Computed values

## monoclinic Sr2GeSe4 in P21/m
r2SCAN results
volume per atom: 28.8 Å³ per atom
observed: Sr2GeSe4 (Ama2): volume = 28.70 Å³/atom (diffraction)

## tetragonal PbMg2SiSb4 in I-4
HSE06 results
computed minimum direct band gap: 0.848 eV

## tetragonal AuRbS2 in P4/mbm
r2SCAN results
unit-cell edge length a: 7.778 Å
lattice parameter c: 3.546 Å
density: 5.366 g/cm^3
mean distance to the closest neighbouring atom: 2.645 Å

## rhombohedral AlGa5InSb7 in R3m
r2SCAN results
remark: without LO-TO splitting
highest-frequency Γ mode without LO–TO splitting: 322 cm⁻¹

## cubic NbZrBa2O6 in Fm-3m, under an applied pressure of 2 GPa
r²SCAN+SOC results
density of electronic states g(E) within roughly 0.2 eV on either side of the Fermi level: 0.217 states/eV per atom

## HfZrZnIn in I4/mmm
HISS results
computed bandgap: 0.00 eV

## tetragonal AuCo2Hf in P4/mmm
MS-B86bl results
computed bandgap: 0.00 eV

## NiGe in Pmmn
LDA results
volume per atom: 12.4 Å³ per atom
observed: NiGe (Pnma): volume = 13.40 Å³/atom (diffraction)